With MACE-MPA-0 (machine-learned potential), we obtain for Mn4Co2SnSi [P-4m2] (2 + 2 superlattice) a volume of 12.3 Å³/atom.
Calculations on TaN (tantalum nitride) [P63/mmc] with DFT-PBEsol yield a volume of 10.4 Å³/atom. In experiments on TaN (P63/mmc), the volume is 9.89 Å³/atom (diffraction).
With DFT-PBEsol, we obtain for Au4In4BiSb [P-3m1] (superlattice period 1 + 1) a volume of 23.9 Å³/atom.
Calculations on SnPbSb2O4ICl [Cm] (2 + 2 superlattice) with MS2 yield a volume of 20.0 Å³/atom.
Calculations on NbMoWAl [P4/mmm] (superlattice period 2 + 2) with DFT-PBEsol yield a volume of 15.7 Å³/atom.
With DFT-HSE06, we obtain for Zr4SeS [C2/m] a volume of 20.9 Å³/atom.
With TM, we obtain for Cd2SiGeN4 [I-4] (superlattice period 3 + 3) a volume of 12.4 Å³/atom.
With DFT-r2SCAN, we obtain for NaCdInS3 [Cm] a volume of 26.4 Å³/atom.
With DFT-HSE06, we obtain for tetragonal scheelite bismuth vanadate a volume of 12.7 Å³/atom. Measurements on BiVO4 (Pbcn) find a volume of 13.51 Å³/atom (diffraction).
With DFT-r2SCAN, we obtain for B19 WIr a volume of 15.0 Å³/atom. In experiments on it, the volume is 14.78 Å³/atom (diffraction).
Calculations on SnO (tin monoxide) [Pmn21] with rev-vdW-DF2 yield a volume of 19.0 Å³/atom. When SnO (P4/nmm) is measured, the volume is 17.46 Å³/atom (diffraction).
With PET-OMat-S (machine-learned potential), we obtain for MgZnPb2Bi4 [P4/mmm] (superlattice period 2 + 2) a volume of 29.1 Å³/atom.